Simulation summary

Cd2Hg2S2TeSe (Pm), +2.4% uniaxial strain along [001], other dimensions held
functional: MACE-MPA-0+D3(BJ) (machine-learned potential)
total energy per atom referenced to zero strain: 3.459 meV/atom
tension-positive uniaxial stress: 1.589 GPa

elemental bismuth-IV
functional: DFT (LDA)
DOS within ~0.2 eV of E_F: 0.555 states/eV per atom

Pt2 S6 Sn1 (P-3m1), (0001) biaxial strain, ε = -1%
functional: DFT (LDA)
computed bandgap energy: 0.15 eV

titanium(III) nitride, +0.8% [111] uniaxial strain
functional: PET-OMAD-S (machine-learned potential)
total energy per atom referenced to zero strain: 0.659 meV/atom
tension-positive uniaxial stress: 2.832 GPa

Al3 Ni1 Ru3 (Cm)
functional: DFT-PBE
DOS within ~0.2 eV of E_F: 0.680 states/eV per atom

bcc indium metal
functional: DFT-PBE
DOS within ~0.2 eV of E_F: 0.477 states/eV per atom
average v_F: 14.44 10⁵ m/s
elastic constant C11: 33.93 GPa
elastic constant C12: 34.74 GPa
elastic constant C44: 9.91 GPa
Hill-averaged shear modulus G_H: 2.90 GPa
measured: In (A6, I4/mmm): shear modulus 3.68 GPa

Si3Ge3N8 (Pm), +0.5% biaxial strain in the (001) plane
functional: DFT-PBE
effective mass of electrons: 0.37 m0

O5 Ta1 V1 (Pmc21), constrained to the TaNbO5 lattice
functional: LDA+U
effective mass of electrons: 1.36 m0

BiPd (Cmc21), +1.6% biaxial strain in the (100) plane
functional: WC
DOS within ~0.4 eV of E_F: 0.445 states/eV per atom

N2 Ta1 W1 (Pmm2), +1.5% equibiaxial strain in (001), other strain components zero
functional: DFT-PBEsol
DOS within ~0.4 eV of E_F: 0.397 states/eV per atom

Ba2 Ce1 Cr1 S6 (P4/mmm)
functional: r2SCAN+rVV10
spin polarisation near the Fermi level: -0.15 %
highest spin moment of any atom: 2.784 μ_B

Ge4 Pb1 (I-4m2)
functional: DFT (LDA)
remark: doubtful: it includes the strain energy of another functional's geometry
ΔE_f: 0.17 eV/atom

ordered SnS1.75Te0.25 (P3m1), (0001) biaxial strain, ε = +1.5%
functional: r2SCAN+D3(BJ)
DOS within ~0.4 eV of E_F: 0.117 states/eV per atom
total energy per atom referenced to zero strain: 4.719 meV/atom
mean biaxial stress (tension positive): 2.079 GPa

Cu1 Ni2 O3 (C2/m), -1.6% [001] uniaxial strain
functional: DFT-PBEsol
mean atomic volume: 8.9 Å3/atom

Al2 La1 Lu1 O6 (P-3m1), (11-20) biaxial strain, ε = +2.25%
functional: DFT-r2SCAN
mean atomic volume: 12.6 Å3/atom

Al2 In1 O6 Y1 (R32), (0001) biaxial strain, ε = -1%
functional: DFT-PBE
strain along the (0001) plane normal: 0.541 %

LiSbZr2O6 (C2/m)
functional: MACE-MPA-0 (machine-learned potential)
mean atomic volume: 17.8 Å3/atom

C2 N3 Nb2 W3 (P-6m2), (0001) biaxial strain, ε = +2%
functional: DFT-r2SCAN
remark: doubtful
total energy per atom referenced to zero strain: 20.44 meV/atom

ordered WNbSe3.5Te0.5 (P3m1)
functional: GFN1-xTB (tight binding)
elastic constant C33: 133.8 GPa
elastic constant C44: 9.09 GPa
Hill-averaged Poisson ratio: 0.313

ordered Mg0.5Zn0.5SnO3 (R3), (0001) biaxial strain, ε = +2%
functional: rigid-ion Morse (force field)
total energy per atom referenced to zero strain: 9.444 meV/atom
mean biaxial stress (tension positive): 6.525 GPa

TaWVP3 (Cm)
functional: PET-OMAD-S (machine-learned potential)
remark: without LO-TO splitting
highest-frequency Γ mode without LO–TO splitting: 444 cm⁻¹

Mg2 Pt1 Si1 (P63/mmc)
functional: DFT-PBEsol
DOS within ~0.2 eV of E_F: 0.239 states/eV per atom

Co1 Fe1 Li2 P2 (P-4m2)
functional: r2SCAN+rVV10
remark: doubtful: the average over energy may be far from the value at the Fermi level itself, and can even change the other way
DOS within ~0.2 eV of E_F: 0.217 states/eV per atom

cubic cesium trichlorogermanate
functional: CHGNet 0.3.0 (machine-learned potential)
mean atomic volume: 30.7 Å3/atom

B1 Ga1 N1 Sb1 (P3m1)
functional: MACE-MPA-0 (machine-learned potential)
Hill-averaged shear modulus G_H: 26.15 GPa
E_VRH: 68.50 GPa
elastic constant C11: 83.98 GPa
elastic constant C12: 32.95 GPa
elastic constant C13: 43.08 GPa
elastic constant C33: 162.9 GPa

Ga6Al2NP7 (Pm), +1.6% biaxial strain in the (100) plane
functional: DFT-PBE
computed smallest direct gap: 0.762 eV

Fe1 Ni1 (C2/m), +1.5% [010] uniaxial strain
functional: MEAM (force field)
total energy per atom referenced to zero strain: 1.768 meV/atom
tension-positive uniaxial stress: 3.203 GPa

Nb1 Ni1 S4 (P-6m2), +2.4% equibiaxial strain in (0001), other strain components zero
functional: PBE+D3(BJ)
DOS within ~0.2 eV of E_F: 0.537 states/eV per atom
total energy per atom referenced to zero strain: 12.50 meV/atom
mean biaxial stress (tension positive): 4.804 GPa

C1 Ge2 Si3 (P3m1), (10-10) biaxial strain, ε = -1.5%
functional: rSCAN
DOS within ~0.2 eV of E_F: 0.104 states/eV per atom

ordered AlP0.6Sb0.4 (R3m)
functional: PBE+D3(BJ)
remark: doubtful
effective mass of electrons: 0.35 m0

ordered In0.25Ga0.25Al0.5Sb (P1), P1 atomic arrangement with 50% mixed pairs
functional: DFT-PBEsol
remark: doubtful: it includes the strain energy of another functional's geometry
configurational energy relative to the ordered Cm structure containing 46% unlike pairs: 0.625 meV/atom

hexagonal gallium monophosphide
functional: B3LYP
computed bandgap energy: 2.66 eV
measured: GaP (wurtzite, P63mc): band gap 2.13 eV (nanostructure, 4 K)